Calculated properties

Q: What does GGA-PBEsol give for TiNiCu intermetallic in No. 107?
A: The bulk resistivity × MFP, basal plane is 12.08 10⁻¹⁶ Ω m² and the out-of-plane (c-axis) ρλ product is 16.95 10⁻¹⁶ Ω m².

Q: What does GGA-PBEsol give for Zn2Sn2As3Sb in No. 5 (ε_biax = -0.8% in the (001) plane)?
A: The energy relative to the unstrained structure is 1.035 meV/atom and the direction-averaged in-plane stress σip (positive for tension) is -0.791 GPa.

Q: What does r²SCAN give for Ti2V2W3 intermetallic in No. 166?
A: The volume per atom is 15.2 Å³ per atom.

Task: estimate the HSE12 result for potassium rhodium selenide (KRhSe2) in No. 160 (ε_biax = +3% in the (0001) plane).
Answer: calculated lowest direct band-gap energy E_dir 2.045 eV, energy relative to the unstrained structure 17.61 meV/atom and direction-averaged in-plane stress σip (positive for tension) 3.995 GPa

Task: estimate the r²SCAN result for Cd2TeS in P-4m2.
Answer: calculated band-gap energy 0.93 eV

Task: estimate the GGA-PBEsol result for Mg2SiSe4 in I-42m.
Answer: volume per atom 26.4 Å³ per atom

Task: estimate the LC-ωPBE result for Cd2Mg2HgZnS6 in Cm.
Answer: calculated band-gap energy 7.57 eV

Q: What does GGA-PBEsol give for strontium palladium oxide (Sr2PdO4) in No. 65?
A: The effective mass of electrons is 1.77 mₑ.

Task: estimate the TPSS result for rhombohedral BaTiO3 (ε_biax = -0.8% in the (11-20) plane).
Answer: energy relative to the unstrained structure 2.065 meV/atom and direction-averaged in-plane stress σip (positive for tension) -2.789 GPa

Q: What does r²SCAN give for Zr4FeNi intermetallic in No. 123?
A: The D(E) averaged from about 0.2 eV below to about 0.2 eV above EF is 1.022 states/eV per atom, the near-EF spin polarization is -23.24 % and the largest on-site spin moment is 1.808 μB.

Task: estimate the r²SCAN result for TlMgScI2Br4 in C2 (remark: doubtful).
Answer: harmonic mean of the directional hole effective masses 1.671 mₑ

Experiment gives unstrained SnO (P4/nmm) a band gap of 0.7 eV (indirect, approximate).
Q: What does DD-r2SCANH give for tin oxide (SnO) in No. 31 (ε_biax = -1% in the (001) plane)?
A: The calculated band-gap energy is 2.43 eV.

Task: estimate the GW (G0W0@r2SCAN) result for Zn8SeTe7 in No. 156.
Answer: calculated lowest direct band-gap energy E_dir 1.863 eV

Task: estimate the TASK result for lutetium platinum oxide (Lu2PtO2) in No. 139 (cell parameters taken from La2PtO2).
Answer: calculated band-gap energy 0.00 eV

Q: What does r²SCAN give for Zn2SSe in No. 156 (ε_biax = -0.5% in the (0001) plane)?
A: The energy relative to the unstrained structure is 0.615 meV/atom and the direction-averaged in-plane stress σip (positive for tension) is -0.771 GPa.

Q: What does r²SCAN give for Sc4Cu3 intermetallic in No. 166 (cell parameters taken from Sc4Ir3)?
A: The average nearest-neighbour interatomic distance is 2.749 Å and the average nearest-neighbor distance at the 8-coordinate Cu site is 2.779 Å.

Task: estimate the HISS result for Zr4AgGa intermetallic in No. 97.
Answer: calculated band-gap energy 0.00 eV

Task: estimate the SOGGA result for PbRuTeO6 in No. 149 (ε_biax = +1% in the (0001) plane).
Answer: calculated band-gap energy 0.00 eV

Task: estimate the GGA-PBEsol result for zirconium nickel silicide (ZrNiSi) in No. 129.
Answer: ρ(300 K) 24.7 μΩ·cm

Q: What does optB86b-vdW give for Fe2Ni2Tl in R-3m?
A: The D(E) averaged from about 0.2 eV below to about 0.2 eV above EF is 1.076 states/eV per atom, the near-EF spin polarization is -60.50 % and the largest on-site spin moment is 2.654 μB.

Task: estimate the GGA-PBEsol result for InB2NSb2 in No. 8.
Answer: softest optical mode frequency at q = 0 (negative if unstable) -46.93 1/cm

Task: estimate the r²SCAN result for nickel iron antimonide (Ni6FeSb) in No. 65.
Answer: softest optical mode frequency at q = 0 (negative if unstable) 109.0 1/cm

Task: estimate the r²SCAN result for barium nickel arsenide (BaNi2As2) in No. 12.
Answer: total EPC strength λ 0.598 and conduction-electron mean free path at room temperature 3.163 nm

Task: estimate the mBJ result for Cd6S5Se in No. 156.
Answer: harmonic mean of the directional hole effective masses 0.627 mₑ

Task: estimate the r2SCAN+SOC result for InAl2B2As5 in Imm2.
Answer: formation energy from the elements -0.19 eV per atom

Task: estimate the r2SCAN+D4 result for Sb2O2S in No. 11.
Answer: effective mass of electrons 0.85 mₑ

Task: estimate the SevenNet-0 (machine-learned potential) result for K2MgBr2I2 in No. 139.
Answer: volume per atom 36.7 Å³ per atom

Task: estimate the LAK result for Pd2Al in Cmc21 (on the lattice of Au2Al).
Answer: D(E) averaged from about 0.2 eV below to about 0.2 eV above EF 0.335 states/eV per atom

Task: estimate the PET-MAD-S 1.6 (machine-learned potential) result for TaMoPt4 in Pmmm.
Answer: volume per atom 15.5 Å³ per atom

Task: estimate the r²SCAN result for La2IrTe in R-3m.
Answer: formation energy from the elements -1.32 eV per atom

Measurements on unstrained WSe2 (P63/mmc) find a volume of 20.15 Å³/atom (diffraction).
Task: estimate the r2SCAN+D3(BJ) result for 2H-WSe2 (uniaxial strain ∥ [0001]: -3%).
Answer: volume per atom 20.0 Å³ per atom

Task: estimate the r²SCAN result for Au4AgIn in C2/m (+0.8% uniaxial strain along [001]) (remark: without LO-TO splitting).
Answer: highest optical phonon frequency at Γ 147 1/cm